Benchmark for ZrGeTe (P4/nmm)

Lattice constant a
- calculated, PBE+D3(BJ): 3.847 Å
- calculated, GGA-PBEsol: 3.843 Å
- calculated, GGA-PBE: 3.893 Å
- expt.: 3.866 Å (diffraction)
- expt.: 3.867 Å (tetragonal ZrSiS-type (PbFCl-type), single crystal, 300 K, single-crystal X-ray diffraction)
- expt.: 3.83 Å (diffraction)

Lattice constant c
- calculated, GGA-PBEsol: 8.562 Å
- calculated, GGA-PBE: 8.702 Å
- calculated, PBE+D3(BJ): 8.493 Å
- expt.: 8.6 Å (diffraction)
- expt.: 8.579 Å (tetragonal ZrSiS-type (PbFCl-type), single crystal, 300 K, single-crystal X-ray diffraction)

Band gap
- calculated, optB86b-vdW: 0.00 eV
- calculated, PBEsol+SOC: 0.00 eV
- calculated, LAK: 0.00 eV
- calculated, GGA-PBEsol: 0.00 eV
- calculated, AM05: 0.00 eV
- calculated, HSE: 0.00 eV
- calculated, MS0: 0.00 eV
- calculated, HSEsol: 0.00 eV
- calculated, r²SCAN: 0.00 eV
- calculated, LDA: 0.00 eV
- calculated, WC: 0.00 eV
- calculated, GGA-PBE: 0.00 eV
- calculated, PBE+SOC: 0.00 eV
- calculated, MS-PBEl: 0.00 eV
- expt.: 0 eV (tetragonal ZrSiS-type (PbFCl-type), metallic, no gap)

Resistivity at 300 K
- calculated, r²SCAN: 19 μΩ cm
- calculated, GGA-PBEsol: 33.7 μΩ cm
- expt.: 50 μΩ cm (tetragonal ZrSiS-type (PbFCl-type), single crystal, in the basal plane, 300 K, four-point ac resistivity)

Density
- calculated, r2SCAN+rVV10: 7.07 g/cm³
- calculated, r2SCAN+D4: 6.98 g/cm³
- calculated, GGA-PBE: 7.31 g/cm³
- calculated, optB86b-vdW: 7.46 g/cm³
- calculated, r²SCAN: 6.76 g/cm³
- calculated, GGA-PBEsol: 7.656 g/cm³
- calculated, PBE+D3(BJ): 7.64 g/cm³
- calculated, LDA: 7.83 g/cm³
- calculated, rev-vdW-DF2: 7.44 g/cm³
- expt.: 7.51 g/cm³ (tetragonal, directly measured, not X-ray)
- expt.: 7.66 g/cm³ (tetragonal, X-ray density)

Volume
- calculated, r2SCAN+rVV10: 22.83 Å³/atom
- calculated, LDA: 20.6 Å³/atom
- calculated, PET-OMAD-S (machine-learned potential): 21.09 Å³/atom
- calculated, PET-OMat-S (machine-learned potential): 21.95 Å³/atom
- calculated, MACE-MPA-0 (machine-learned potential): 21.61 Å³/atom
- calculated, MS-PBEl: 21.44 Å³/atom
- calculated, SevenNet-0 (machine-learned potential): 22.49 Å³/atom
- calculated, optB86b-vdW: 21.64 Å³/atom
- calculated, GGA-PBEsol: 21.05 Å³/atom
- calculated, r²SCAN: 23.87 Å³/atom
- calculated, GGA-PBE: 22.05 Å³/atom
- calculated, MS0: 21.29 Å³/atom
- calculated, PET-OMat-S+D3(BJ) (machine-learned potential): 21.04 Å³/atom
- calculated, HSE: 21.47 Å³/atom
- expt.: 21.42 Å³/atom (diffraction)